DFT results

Q: What does GGA-PBE give for rhombohedral Y3LuO6 [R3] (+1.2% biaxial strain in the (0001) plane)?
A: The effective mass of electrons is 0.47 m_0.

Q: What does GGA-PBEsol give for orthorhombic KLaTi2O6 [Amm2] (+3% uniaxial strain along [100], other dimensions held)?
A: The strain-induced change in total energy is 9.982 meV atom⁻¹ and the axial stress under uniaxial loading (tensile positive) is 8.982 GPa.

Task: estimate the EAM (force field) result for orthorhombic Cu3Al [Pmmm] (remark: doubtful: it relaxed to a cell whose proportions differ from the given one's by over 8%).
Answer: atomic volume 12.3 A^3/atom

Q: What does GGA-PBEsol give for hexagonal SbNbSe4 [P-6m2] (remark: doubtful: it includes the strain energy of another functional's geometry)?
A: The formation energy is -0.34 eV per atom.

Q: What does SevenNet-0 (machine-learned potential) give for tetragonal Ni2PCl [P-4m2] (remark: doubtful: it relaxed to a cell whose proportions differ from the given one's by over 8%)?
A: The atomic volume is 16.2 A^3/atom.

Task: estimate the HSE06@PBE result for a two-dimensional crystal of GeSb2S2Te2 (+1.6% biaxial strain in its plane) (remark: doubtful).
Answer: E_vac − E_VBM 6.66 eV

Task: estimate the DFT-LDA result for orthorhombic MnFeCo3Pd3 [Pmmm].
Answer: largest local spin magnetic moment μ_spin 2.868 μB

Q: What does GGA-PBE give for rhombohedral CaSnF6 [R-3]?
A: The mass density is 3.055 g cm⁻³, the average distance from each atom to its closest neighbor is 2.034 Å, the cell parameter a is 5.886 Å, the length of lattice vector c is 14.82 Å and the ⟨d⟩ from the Ca site to its 6 NNs is 2.274 Å.

Task: estimate the DFT-LDA result for rhombohedral AgAu2Sb [R-3m] (at 4.5 GPa).
Answer: calculated bandgap energy 0.00 eV

Q: What does Stillinger-Weber (force field) give for rhombohedral ordered Hg0.5Zn0.5S0.5Te0.5 [R3m]?
A: The atomic volume is 26.0 A^3/atom.

Task: estimate the GGA-PBEsol result for monoclinic TiSnSi2O8 [C2] (remark: doubtful: the cells may differ in a second way, such as a distortion that only some of them made, so their differences needn't come from the stated change).
Answer: calculated minimum direct energy gap 3.630 eV

Task: estimate the GGA-PBE result for tetragonal Nb5Ni4Cu4 [I4/m].
Answer: largest local spin magnetic moment μ_spin 0.000 μB

Task: estimate the MS2 result for GaAl2 [P-3m1].
Answer: electronic density of states near the Fermi level (within about 0.2 eV) 0.382 states/eV per atom

Task: estimate the GGA-PBEsol result for tetragonal Ni2Al5 [I4/mmm] (+1.2% uniaxial strain along [110]).
Answer: atomic volume 13.8 A^3/atom

Task: estimate the r2SCAN+D3(BJ)-ATM result for NaCl-type NaI.
Answer: atomic volume 32.8 A^3/atom
In the lab, it shows a volume of 33.90 Å³/atom (diffraction).

Task: estimate the GGA-PBE result for monoclinic Ti2ZrMoSi4 [Pm] (-3% uniaxial strain along [001], other dimensions held).
Answer: electronic density of states near the Fermi level (within about 0.2 eV) 0.556 states/eV per atom, strain-induced change in total energy 10.68 meV atom⁻¹ and axial stress under uniaxial loading (tensile positive) -7.394 GPa